DFT results

| compound | symmetry | case | functional | remark | result | expt. |
|---|---|---|---|---|---|---|
| La3Pt3Bi4 | I-43d | neutral Pt vacancy, 40-atom cell, from the pure elements | PET-OMAD-S (machine-learned potential) | - | formation enthalpy 1.1 eV | - |
| monoclinic ZrO2 | #14 | F-for-O substitution (3-fold site), substituted fraction x = 1/16 | r2SCAN+rVV10 | doubtful: it includes the strain energy of another functional's geometry | ΔE_sub 1.2 eV | - |
| ScZrGa2Ge2 | #38 | neutral Ga vacancy defect (site 1 of 2), supercell of 36 atoms | DFT-r2SCAN | - | mean outward relaxation of the nearest neighbours around the defect -0.052 angstrom; largest host-atom relaxation distance 0.137 angstrom | - |
| ordered AlP0.5As0.5(11-20) | #160 | d_slab = 7.9 Å | RPBE | - | theoretical minimum direct energy gap 1.615 eV | - |
| zinc-blende BP | F-43m | neutral P-on-B antisite, 54-atom cell | SCAN | - | theoretical largest spacing between adjacent energy levels near the Fermi level 1.171 eV; theoretical E_gap (HOMO-LUMO) 0.000 eV | undoped BP (F-43m): band gap 2.1 eV |
| CoRh2O4 | #227 | - | DFT-PBEsol | - | highest spin moment of any atom 2.202 Bohr magnetons | ordered moment 3.11 μB (cubic spinel, for Co, 4 K, neutron powder diffraction) |
| ordered GaSe0.875S0.125 | #156 | neutral native Se interstitial, 48-atom supercell, elemental reference states | PET-OMat-S+D3(BJ) (machine-learned potential) | - | formation enthalpy 1.6 eV | - |
| LiPdAl2 | Fm-3m | Ni substituting for Pd, 25% Ni | MS2 | doubtful | N(E) within ~0.4 eV of EF 0.218 states/eV per atom | - |
| InTe | P63/mmc | sheet, 1 layer | DFT-HSE06 | - | theoretical VBM–CBM gap 2.3 eV | InTe (P63/mmc): band gap 1.8 eV (film, 2 layers, scanning tunnelling spectroscopy) |
| Li3La3Si4 | #38 | - | DFT-PBEsol | - | atomic volume 22 A^3/atom | - |
| quartz (SiO2) | #154 | (0001) slab, d_slab = 16.4 Å | DFT-PBEsol | - | ionization potential (IP) 8.4 eV | SiO2 (amorphous): ionisation energy 9.4 eV |
| CsSbO2 | #15 | - | DFT-PBEsol | - | formation enthalpy -1.6 eV per atom | - |
| alpha-LiH2N | #82 | C-for-N substitution, 12.5% C-doped | HSEsol | - | theoretical E_gap (HOMO-LUMO) 3.059 eV; net spin magnetic moment per cell 1 Bohr magnetons; highest spin moment of any atom 0.407 Bohr magnetons | - |
| L12 Ni3Fe(111) | #221 | d_slab = 6.1 Å | DFT-PBE | - | workfunction 5.0 eV | - |
| simple cubic Ge | Pm-3m | (001) surface, 8.1 Å film | DFT-PBE | - | workfunction 4.4 eV | Ge (Fd-3m): work function 4.77 eV ((001) face) |
| Sc3YIn2Al3N9 | #157 | - | DFT (LDA) | doubtful: it includes the strain energy of another functional's geometry | ScInAlN3–ScYAlN3 mixing energy (P3m1 endmembers as reference) -15.32 meV atom⁻¹ | - |
| ordered Ta0.75Nb0.25P | #5 | - | DFT-HSE06 | - | theoretical VBM–CBM gap 0.0 eV | - |
| ordered W0.75Mo0.25S2 | #187 | Bi-for-S substitution (site 1 of 4), substituted fraction x = 1/24 | DFT-PBE | doubtful: the moment doesn't fit the electron count, so bands are partly filled on this k-mesh | net spin magnetic moment per cell 0.500 Bohr magnetons; highest spin moment of any atom 0.175 Bohr magnetons | - |
| Sn2ZrGeSi4O16 | #69 | - | DFT-PBEsol | - | harmonic average of the effective mass of holes over crystal directions 1.618 m_0 | - |
| WMo4 | I4/m | (110) surface, 4.9 Å film | DFT (LDA) | - | mean NN distance 2.535 angstrom; slab thickness between the outermost nuclei 3.537 angstrom; smallest interatomic separation 2.521 angstrom | - |
| ScZnInO4 | R3m | neutral Zn-on-In antisite, 28-atom cell, from the pure elements | MACE-MPA-0 (machine-learned potential) | - | formation enthalpy 1.6 eV | - |
| Ga3NSb2 | #119 | - | DFT-r2SCAN | - | theoretical VBM–CBM gap 0.0 eV | - |
| rock-salt BaS | Fm-3m | (110) surface, 6.7 Å film | DFT-PBEsol | - | ionization potential (IP) 3.5 eV | BaS (cubic, Fm-3m): ionisation energy 4.9 eV (298 K, photoelectric threshold) |
| NbWGe2Si2 | - | (100)-oriented film, approximately 12 Å thick, indexed in the ordered unit cell, with Hf on the outermost Ge sites | rev-vdW-DF2 | - | N(E) within ~0.2 eV of EF 0.564 states/eV per atom | - |
| ordered Hf0.5Zr0.5N | #187 | - | DFT-PBEsol | - | lowest zone-center optical phonon frequency (negative if imaginary) 156.3 cm^-1 | - |
| Nb3Al8 | #12 | - | DFT-PBE | - | smallest interatomic separation 2.707 angstrom | - |
| VSnS2Se2 | Pm | sheet, 1 layer | DFT (LDA) | - | magnetization M 0.1 μB per atom | - |
| diamond (C) | - | (110) slab, slab thickness 18.9 Å, H-passivated | DFT (LDA) | - | ionization potential (IP) 3.2 eV | - |
| Ge2SSe | - | neutral S vacancy in a sheet, 36-atom cell | DFT-PBEsol | - | ionization potential (IP) 4.4 eV | - |
| CoAu3 | #221 | - | DFT-PBE | not the ground state | crystal density 16.21 g/cm3; mean NN distance 2.866 angstrom; unit-cell edge length a 4.053 angstrom; average distance between Au and its 12 nearest neighbours 2.866 angstrom; average distance between Co and its 12 nearest neighbours 2.866 angstrom | - |
| ordered Sc0.8In0.2N(100) | #12 | d_slab = 18.4 Å | DFT-PBE | doubtful: it includes the strain energy of another functional's geometry | surface energy γ 3.1 J/m2 | - |
| LiAgAu2I8 | #2 | - | HSE06@PBE | - | theoretical largest spacing between adjacent energy levels near the Fermi level 2.131 eV; theoretical E_gap (HOMO-LUMO) 0.930 eV | - |